First-principles data

When unstrained GaAs (F-43m) is measured, the volume is 22.59 Å³/atom (diffraction).
Task: estimate the SevenNet-0 (machine-learned potential) result for 2H-gallium(III) arsenide (-0.8% [1-100] uniaxial strain).
Answer: volume 24 Å³/atom

Q: What does PBEsol give for GeSi2 [I-4m2]?
A: The volume is 21 Å³/atom.

Task: estimate the PET-OMat-S (machine-learned potential) result for SrBaTi2O6 [P4/mmm] ((001)-plane biaxial strain: -1%).
Answer: volume 13 Å³/atom

Task: estimate the r2SCAN result for CSi7 [Pm].
Answer: volume 17 Å³/atom

When HfGeO4 (I41/a) is measured, the volume is 10.34 Å³/atom (diffraction).
Task: estimate the SevenNet-l3i5 (machine-learned potential) result for HfGeO4 [P-4m2].
Answer: volume 11 Å³/atom

Q: What does SevenNet-0 (machine-learned potential) give for BeHgZn2Te4 [C2]?
A: The volume is 29 Å³/atom.

Task: estimate the PBEsol result for GdCoAgB2 [I-4m2] (P = 12 GPa).
Answer: volume 12 Å³/atom

Q: What does GFN1-xTB (tight binding) give for ordered Mo0.25W0.75S2 [R3m] ((0001)-plane biaxial strain: -2.25%)?
A: The volume is 16 Å³/atom.

Experimentally, ReAg2Cl6 (R-3) has a volume of 23.19 Å³/atom (293 K, diffraction).
Q: What does rVV10 give for ReAg2Cl6 [R-3] (remark: not the ground state)?
A: The volume is 23 Å³/atom.

Task: estimate the MACE-MPA-0 (machine-learned potential) result for ordered Hf0.5Ti0.5Ni3 [P-6m2].
Answer: volume 12 Å³/atom

Q: What does r2SCAN give for WPt3 [I4/mmm] ((001)-plane biaxial strain: -1.5%)?
A: The volume is 15 Å³/atom.

Task: estimate the PBE result for SnGeBi4Te8 [C2/m] ((001)-plane biaxial strain: -0.75%).
Answer: volume 32 Å³/atom

Experiment gives TiC (Fm-3m) a volume of 10.13 Å³/atom (diffraction).
Task: estimate the r2SCAN+rVV10 result for rocksalt titanium monocarbide.
Answer: volume 10 Å³/atom

Measurements on Ni2In3 (P-3m1) find a volume of 17.65 Å³/atom (diffraction).
Task: estimate the PBEsol result for Ni2In3 [P-3m1].
Answer: volume 17 Å³/atom

Task: estimate the PBE result for Al2MnCo [P4/mmm].
Answer: volume 12 Å³/atom

Q: What does MACE-MPA-0+D3(BJ) (machine-learned potential) give for HfZrSi2O8 [I-4]?
A: The volume is 10 Å³/atom.

Task: estimate the PBEsol result for KNaFeF4 [I4mm] (at 6 GPa).
Answer: volume 13 Å³/atom

Q: What does PBE+U give for Na2NiSe2O6 [R-3m]?
A: The volume is 14 Å³/atom.

When LaB3O6 (C2/c) is measured, the volume is 10.53 Å³/atom (diffraction).
Q: What does PBEsol give for lanthanum metaborate [C2/c]?
A: The volume is 10 Å³/atom.

Task: estimate the PBE+D3(BJ) result for LuNbSe4 [P-6m2] ((0001)-plane biaxial strain: +1%).
Answer: volume 24 Å³/atom

Q: What does MACE-MPA-0 (machine-learned potential) give for La3Al [Pm-3m]?
A: The volume is 31 Å³/atom.

Q: What does PET-MAD-S 1.6 (machine-learned potential) give for SnSi5C6 [P3m1]?
A: The volume is 11 Å³/atom.

Task: estimate the r2SCAN result for Cr2FeRuN [P4/mmm] (P = 4.5 GPa).
Answer: volume 10 Å³/atom

Q: What does MACE-MPA-0 (machine-learned potential) give for LiGaC [P63/mmc]?
A: The volume is 13 Å³/atom.

Q: What does SevenNet-l3i5 (machine-learned potential) give for Nb2Se5 [Cmmm]?
A: The volume is 30 Å³/atom.

Task: estimate the PET-OMat-S (machine-learned potential) result for In3Al3PAs5 [P3m1].
Answer: volume 26 Å³/atom

Experiment gives Ni3Sb (Pmmn) a volume of 13.02 Å³/atom (diffraction).
Q: What does PBE give for Ni3Sb [Pm-3m]?
A: The volume is 13 Å³/atom.

Task: estimate the PBEsol result for HfZr2N3 [Cmmm].
Answer: volume 12 Å³/atom

Task: estimate the r2SCAN result for CdBeSeTe [P3m1].
Answer: volume 26 Å³/atom

Q: What does PET-OMat-S (machine-learned potential) give for PtPdSi2 [Pmc21]?
A: The volume is 15 Å³/atom.

Task: estimate the PBEsol result for FeNiSbI [P3m1].
Answer: volume 18 Å³/atom

Q: What does PBEsol give for BaSn2PAs [P4mm]?
A: The volume is 33 Å³/atom.